Calculated properties

Calculations on a two-dimensional (2D) nanosheet of BN (uniaxially strained by +2.4% along a shortest lattice vector) with Tersoff (force field) yield a frequency of the lowest Γ-point optical mode (negative values denote imaginary frequencies) of 886.1 1/cm.
With TPSS, we obtain for ordered In0.25Al0.75P in R3m a theoretical band gap E_g of 1.25 eV.
Calculations on CdCsF2I in Pmmm (at the lattice parameters of CsPbF2I) with DFT-PBE yield a theoretical band gap E_g of 1.71 eV.
With DFT-PBEsol, we obtain for intermetallic NiRhCo2 in R-3m a theoretical band gap E_g of 0.00 eV.
Calculations on NbTaLuLaO8 in P2 (under biaxial strain of -1% in the (010) plane) with PBE0@PBE yield a theoretical lowest direct band-gap energy E_dir of 6.439 eV.
With PET-OMat-S (machine-learned potential), we obtain for PbSnGe2 (lead tin germanide) in P-4m2 a bulk modulus B_0 of 41 GPa.
As measured, unstrained Ba4Bi3 (I-43d) has a volume of 41.94 Å³/atom (diffraction). With DFT-r2SCAN, we obtain for intermetallic Ba4Bi3 in I-43d (under biaxial strain of -0.75% in the (111) plane) a cell volume per atom of 43.0 Å^3/atom.
With DFT-r2SCAN, we obtain for LuAlO3 (lutetium aluminum oxide) in R3c (remark: doubtful: it includes the strain energy of another functional's geometry) a ΔE_f of -3.69 eV per atom.